Q: What does EAM (force field) give for Al₆CuNi₂Pt (P3m1)?
A: The arithmetic mean of the Voigt and Reuss shear moduli is 10.42 GPa, the E_Hill is 29.98 GPa, the single-crystal elastic constant C11 is 101.0 GPa, the single-crystal elastic constant C12 is 94.35 GPa, the single-crystal elastic constant C13 is 56.81 GPa and the single-crystal elastic constant C33 is 122.0 GPa.

Task: estimate the PET-MAD-S 1.6 (machine-learned potential) result for Si5C3Ge2 (Cm).
Answer: arithmetic mean of the Voigt and Reuss shear moduli 98.91 GPa, E_Hill 240.1 GPa, Poisson's ratio from the Hill-averaged bulk and shear moduli 0.214 and theoretical Vickers hardness (Hv, empirical model) 14.94 GPa

Q: What does SevenNet-l3i5 (machine-learned potential) give for PbAlGaO4 (Cc)?
A: The arithmetic mean of the Voigt and Reuss shear moduli is 32.56 GPa, the E_Hill is 82.72 GPa, the largest normal-mode wavenumber at the simulation cell's Brillouin-zone center is 793.0 cm-1, the ΔH_mix relative to PbGa₂O₄ (Ama2) and PbAl₂O₄ (Ama2) is 6.490 meV per atom, the Poisson's ratio from the Hill-averaged bulk and shear moduli is 0.270 and the longitudinal wave speed cL in a polycrystal is 4.253 km s⁻¹.

Q: What does PET-OMat-S (machine-learned potential) give for Sn₂Nb₃Ta₃ (Pmm2)?
A: The arithmetic mean of the Voigt and Reuss shear moduli is 36.02 GPa and the E_Hill is 100.5 GPa.

Q: What does EAM (force field) give for Fe3Co3Pd2PtNi3 (Pm)?
A: The arithmetic mean of the Voigt and Reuss shear moduli is 51.13 GPa, the E_Hill is 138.5 GPa, the largest normal-mode wavenumber at the simulation cell's Brillouin-zone center is 291.8 cm-1, the Poisson's ratio from the Hill-averaged bulk and shear moduli is 0.354, the longitudinal wave speed cL in a polycrystal is 4.619 km s⁻¹ and the S-wave velocity of the polycrystalline material is 2.194 km s⁻¹.

Task: estimate the MACE-MPA-0 (machine-learned potential) result for InAl3O6 (R3).
Answer: arithmetic mean of the Voigt and Reuss shear moduli 109.0 GPa, E_Hill 277.2 GPa, single-crystal elastic constant C11 382.7 GPa, single-crystal elastic constant C12 153.5 GPa, single-crystal elastic constant C13 105.4 GPa and single-crystal elastic constant C33 338.7 GPa

Task: estimate the PBEsol result for TiZrSrBaO₆ (Pmmm).
Answer: arithmetic mean of the Voigt and Reuss shear moduli 95.63 GPa, E_Hill 242.1 GPa and largest normal-mode wavenumber at the simulation cell's Brillouin-zone center 782.5 cm-1

Q: What does PET-MAD-S 1.6 (machine-learned potential) give for Ru₂PAs (Pmn2₁)?
A: The arithmetic mean of the Voigt and Reuss shear moduli is 84.57 GPa and the E_Hill is 219.1 GPa.

Task: estimate the PET-MAD-S 1.6 (machine-learned potential) result for CdSb₄ (P2₁/c).
Answer: arithmetic mean of the Voigt and Reuss shear moduli 11.73 GPa, E_Hill 31.39 GPa, Poisson's ratio from the Hill-averaged bulk and shear moduli 0.338, longitudinal wave speed cL in a polycrystal 2.803 km s⁻¹, S-wave velocity of the polycrystalline material 1.388 km s⁻¹ and Debye temperature from elastic constants 145.1 K

Q: What does SevenNet-0 (machine-learned potential) give for B2NP (R3m)?
A: The arithmetic mean of the Voigt and Reuss shear moduli is 77.82 GPa, the E_Hill is 211.4 GPa, the single-crystal elastic constant C11 is 379.0 GPa, the single-crystal elastic constant C12 is 298.3 GPa, the single-crystal elastic constant C13 is 96.60 GPa and the single-crystal elastic constant C33 is 504.2 GPa.

Task: estimate the MACE-MPA-0 (machine-learned potential) result for RuCoNi (P3m1).
Answer: arithmetic mean of the Voigt and Reuss shear moduli 124.5 GPa, E_Hill 315.9 GPa, single-crystal elastic constant C11 435.1 GPa, single-crystal elastic constant C12 163.2 GPa, single-crystal elastic constant C13 117.4 GPa and single-crystal elastic constant C33 394.6 GPa

Q: What does SevenNet-0 (machine-learned potential) give for Al₃ZnNi₃Fe (P4mm)?
A: The arithmetic mean of the Voigt and Reuss shear moduli is 50.07 GPa, the E_Hill is 137.1 GPa, the single-crystal elastic constant C11 is 212.6 GPa, the single-crystal elastic constant C12 is 163.3 GPa, the single-crystal elastic constant C13 is 156.1 GPa and the single-crystal elastic constant C33 is 194.7 GPa.

Q: What does r2SCAN give for cubic TiSrO₃ (Pm3̄m)?
A: The arithmetic mean of the Voigt and Reuss shear moduli is 122.2 GPa, the E_Hill is 301.6 GPa, the single-crystal elastic constant C11 is 352.3 GPa, the single-crystal elastic constant C12 is 107.7 GPa and the single-crystal elastic constant C44 is 122.1 GPa.
In experiments on it, the shear modulus is 116.8 GPa, the Young's modulus is 285 GPa, the C11 is 318.1 GPa (cubic, single crystal), the C12 is 102 GPa (cubic, single crystal, 298 K) and the C44 is 121.5 GPa (cubic, single crystal, 298 K, adiabatic).

Q: What does PBE give for Si₃Ge₅ (P4̄3m)?
A: The arithmetic mean of the Voigt and Reuss shear moduli is 52.95 GPa, the E_Hill is 127.2 GPa, the single-crystal elastic constant C11 is 124.2 GPa, the single-crystal elastic constant C12 is 44.47 GPa, the single-crystal elastic constant C44 is 64.06 GPa and the Poisson's ratio from the Hill-averaged bulk and shear moduli is 0.202.

Q: What does PBEsol give for Li₃Na₃Cl₄Br₂ (C2/m)?
A: The arithmetic mean of the Voigt and Reuss shear moduli is 16.30 GPa, the E_Hill is 40.83 GPa, the largest normal-mode wavenumber at the simulation cell's Brillouin-zone center is 360.1 cm-1, the Poisson's ratio from the Hill-averaged bulk and shear moduli is 0.253, the longitudinal wave speed cL in a polycrystal is 4.315 km s⁻¹ and the S-wave velocity of the polycrystalline material is 2.483 km s⁻¹.

Q: What does PET-MAD-S 1.6 (machine-learned potential) give for Al₃Ga₂As₄Sb (R3m)?
A: The arithmetic mean of the Voigt and Reuss shear moduli is 38.16 GPa, the E_Hill is 95.42 GPa, the single-crystal elastic constant C11 is 120.2 GPa, the single-crystal elastic constant C12 is 38.47 GPa, the single-crystal elastic constant C13 is 31.04 GPa and the single-crystal elastic constant C33 is 131.2 GPa.

Task: estimate the PBE+D3(BJ) result for In₆Te₂SeS₃ (Cm).
Answer: arithmetic mean of the Voigt and Reuss shear moduli 13.86 GPa, E_Hill 35.45 GPa, largest normal-mode wavenumber at the simulation cell's Brillouin-zone center 257.3 cm-1, ΔH_mix relative to In₂SeS (R3m) and In₂TeS (R3m) -0.971 meV per atom and Poisson's ratio from the Hill-averaged bulk and shear moduli 0.279

Task: estimate the MACE-MPA-0 (machine-learned potential) result for Ni₂PdPtGe₄ (Pm).
Answer: arithmetic mean of the Voigt and Reuss shear moduli 45.70 GPa and E_Hill 121.9 GPa

Task: estimate the SevenNet-l3i5 (machine-learned potential) result for TiNiSi (F-43m).
Answer: arithmetic mean of the Voigt and Reuss shear moduli 55.05 GPa, E_Hill 150.5 GPa, single-crystal elastic constant C11 255.3 GPa, single-crystal elastic constant C12 155.3 GPa, single-crystal elastic constant C44 58.71 GPa and Poisson's ratio from the Hill-averaged bulk and shear moduli 0.367

Task: estimate the rigid-ion Morse (force field) result for CoNiTi2O6 (R3) (remark: not the ground state).
Answer: arithmetic mean of the Voigt and Reuss shear moduli 77.44 GPa, E_Hill 201.0 GPa, largest normal-mode wavenumber at the simulation cell's Brillouin-zone center 795.8 cm-1, ΔH_mix relative to CoTiO₃ (R3̄) and NiTiO₃ (R3̄) 0.346 meV per atom, Poisson's ratio from the Hill-averaged bulk and shear moduli 0.297 and longitudinal wave speed cL in a polycrystal 7.409 km s⁻¹

Task: estimate the PBEsol result for Ga6PAs5 (P3m1).
Answer: arithmetic mean of the Voigt and Reuss shear moduli 44.23 GPa, E_Hill 110.1 GPa, single-crystal elastic constant C11 136.9 GPa and single-crystal elastic constant C12 46.65 GPa

Task: estimate the MACE-MPA-0 (machine-learned potential) result for Al₆SiGe (P6̄m2).
Answer: arithmetic mean of the Voigt and Reuss shear moduli 9.63 GPa, E_Hill 27.51 GPa, largest normal-mode wavenumber at the simulation cell's Brillouin-zone center 246.8 cm-1, ΔH_mix relative to Al₃Ge (P63/mmc) and Al₃Si (P63/mmc) 5.705 meV per atom and Poisson's ratio from the Hill-averaged bulk and shear moduli 0.429

Q: What does MACE-MPA-0 (machine-learned potential) give for MgCd5S3Te3 (Pm)?
A: The arithmetic mean of the Voigt and Reuss shear moduli is 14.01 GPa, the E_Hill is 37.71 GPa and the Poisson's ratio from the Hill-averaged bulk and shear moduli is 0.346.

Q: What does WC give for LuYN₂ (P4/mmm) (remark: doubtful)?
A: The arithmetic mean of the Voigt and Reuss shear moduli is 139.1 GPa, the E_Hill is 329.5 GPa, the Poisson's ratio from the Hill-averaged bulk and shear moduli is 0.184, the longitudinal wave speed cL in a polycrystal is 6.391 km s⁻¹, the S-wave velocity of the polycrystalline material is 3.976 km s⁻¹ and the Debye temperature from elastic constants is 544.3 K.

Q: What does MACE-MPA-0 (machine-learned potential) give for Nb₂Ta₄CN₂ (P1)?
A: The arithmetic mean of the Voigt and Reuss shear moduli is 106.5 GPa, the E_Hill is 283.5 GPa, the largest normal-mode wavenumber at the simulation cell's Brillouin-zone center is 624.9 cm-1, the ΔH_mix relative to Ta₄Nb₂N₃ (Cm) and Ta₄Nb₂C₃ (Cm) is 11.00 meV per atom, the Poisson's ratio from the Hill-averaged bulk and shear moduli is 0.331 and the longitudinal wave speed cL in a polycrystal is 5.761 km s⁻¹.

Task: estimate the PET-OMat-S+D3(BJ) (machine-learned potential) result for SeS₂ (C2).
Answer: arithmetic mean of the Voigt and Reuss shear moduli 12.22 GPa, E_Hill 29.91 GPa and Poisson's ratio from the Hill-averaged bulk and shear moduli 0.223

Q: What does EAM (force field) give for PdZr₃Cu₄ (Im3̄m)?
A: The arithmetic mean of the Voigt and Reuss shear moduli is 38.22 GPa, the E_Hill is 104.3 GPa, the largest normal-mode wavenumber at the simulation cell's Brillouin-zone center is 267.4 cm-1 and the Poisson's ratio from the Hill-averaged bulk and shear moduli is 0.365.

Q: What does PBEsol give for rock-salt SnSe (remark: doubtful)?
A: The arithmetic mean of the Voigt and Reuss shear moduli is 30.88 GPa, the E_Hill is 78.71 GPa, the single-crystal elastic constant C11 is 146.5 GPa, the single-crystal elastic constant C12 is 14.03 GPa, the single-crystal elastic constant C44 is 17.49 GPa and the Poisson's ratio from the Hill-averaged bulk and shear moduli is 0.275.
Experiment gives SnSe (α, Pnma) a shear modulus of 16 GPa, a Young's modulus of 39 GPa and a Poisson's ratio of 0.22.

Task: estimate the SevenNet-0 (machine-learned potential) result for Zn₄SO₃ (P4̄3m).
Answer: arithmetic mean of the Voigt and Reuss shear moduli 33.16 GPa, E_Hill 89.96 GPa, ΔH_mix relative to ZnO (F4̄3m) and ZnS (F4̄3m) 81.17 meV per atom, Poisson's ratio from the Hill-averaged bulk and shear moduli 0.356, longitudinal wave speed cL in a polycrystal 5.439 km s⁻¹ and S-wave velocity of the polycrystalline material 2.570 km s⁻¹

Task: estimate the r2SCAN result for AlInPAs (Pmm2).
Answer: arithmetic mean of the Voigt and Reuss shear moduli 38.91 GPa, E_Hill 99.07 GPa, Poisson's ratio from the Hill-averaged bulk and shear moduli 0.273, longitudinal wave speed cL in a polycrystal 5.412 km s⁻¹, S-wave velocity of the polycrystalline material 3.023 km s⁻¹ and Debye temperature from elastic constants 346.6 K

Q: What does PET-OMat-S (machine-learned potential) give for BiSb₃SeTe₅ (Cm)?
A: The arithmetic mean of the Voigt and Reuss shear moduli is 7.18 GPa and the E_Hill is 17.41 GPa.

Task: estimate the SevenNet-0 (machine-learned potential) result for MoTaV2O8 (Cm).
Answer: arithmetic mean of the Voigt and Reuss shear moduli 32.37 GPa, E_Hill 89.55 GPa, largest normal-mode wavenumber at the simulation cell's Brillouin-zone center 788.0 cm-1, Poisson's ratio from the Hill-averaged bulk and shear moduli 0.383, longitudinal wave speed cL in a polycrystal 5.712 km s⁻¹ and S-wave velocity of the polycrystalline material 2.485 km s⁻¹